Calculated properties

GGA-PBEsol predicts that N2OTi2 [Cmc21, no. 36] (uniaxial [100] strain of +1%) has an atomic volume of 16.3 Å^3/atom.
PBE+D3(BJ) predicts that SeTe3W2 [P3m1, no. 156] has an atomic volume of 23.1 Å^3/atom.
LDA gives antiperovskite Ca3OSn [Pm-3m, no. 221] an atomic volume of 21.2 Å^3/atom. Experiment gives it a volume of 22.59 Å³/atom (diffraction).
optB88-vdW predicts that HfSe2Te2Zr [Pm, no. 6] has an atomic volume of 28.9 Å^3/atom.
PET-MAD-S 1.6 (machine-learned potential) predicts that InGaSbAs [Cm] has an atomic volume of 28.7 Å^3/atom.
GGA-PBE predicts that Ba2FeNbO6 [P4/mmm, no. 123] has an atomic volume of 13.8 Å^3/atom.
PET-OMAD-S+D3(BJ) (machine-learned potential) predicts that BaSc2Si2 [P4mm, no. 99] has an atomic volume of 31.3 Å^3/atom.
PET-OMAD-S (machine-learned potential) predicts that CdMgTe4Zn2 [Cm, no. 8] ((001) in-plane biaxial strain of +0.75%) has an atomic volume of 31.0 Å^3/atom.
PET-OMat-S (machine-learned potential) gives CrNb3S6 [P6322, no. 182] ((10-10) in-plane biaxial strain of +1%) an atomic volume of 17.7 Å^3/atom.
GGA-PBEsol gives rock-salt HNa ((001) in-plane biaxial strain of -2.25%) an atomic volume of 13.3 Å^3/atom. Experimentally, unstrained HNa (Fm-3m) has a volume of 14.53 Å³/atom (diffraction).
MACE-MPA-0 (machine-learned potential) predicts that O3PbRu [Pm-3m, no. 221] has an atomic volume of 12.8 Å^3/atom.
PET-OMAD-S (machine-learned potential) predicts that TaW3 [Cmmm, no. 65] has an atomic volume of 16.1 Å^3/atom.
r²SCAN predicts that AlIn4P2Sb3 [Imm2, no. 44] ((001) in-plane biaxial strain of -0.5%) has an atomic volume of 29.8 Å^3/atom.
GGA-PBEsol gives V2NbMoO8 [Cmmm] (+0.8% uniaxial strain along [001]) an atomic volume of 10.5 Å^3/atom.
SevenNet-0 (machine-learned potential) gives Ti4PtZn [C2/m] an atomic volume of 16.2 Å^3/atom.
GGA-PBEsol gives Al3Ga2In2P7 [I-4m2, no. 119] (uniaxial [001] strain of -3%) an atomic volume of 21.4 Å^3/atom.
GGA-PBE predicts that C2NbTa [P-6m2, no. 187] has an atomic volume of 13.2 Å^3/atom.
Stillinger-Weber (force field) gives SSeZn2 [P3m1, no. 156] (uniaxial [0001] strain of -2.25%) an atomic volume of 21.3 Å^3/atom.
r²SCAN+rVV10 predicts that diamond (C) has an atomic volume of 5.6 Å^3/atom. In experiments on it, the volume is 5.67 Å³/atom (293 K, diffraction).
SevenNet-l3i5 (machine-learned potential) gives CdMgO4Zn2 [P3m1, no. 156] ((11-20) in-plane biaxial strain of +0.75%) an atomic volume of 13.5 Å^3/atom.
GGA-PBE gives Cu2GaInSe4 [I-4, no. 82] an atomic volume of 24.1 Å^3/atom.
GGA-PBE gives Al2PAs [P-4m2] an atomic volume of 22.2 Å^3/atom.
SevenNet-0 (machine-learned potential) predicts that GaAlP2 [P-4m2] (+3% uniaxial strain along [100]) has an atomic volume of 21.1 Å^3/atom.
PET-OMat-S (machine-learned potential) gives BIn4Sb5 [Cm, no. 8] an atomic volume of 32.1 Å^3/atom.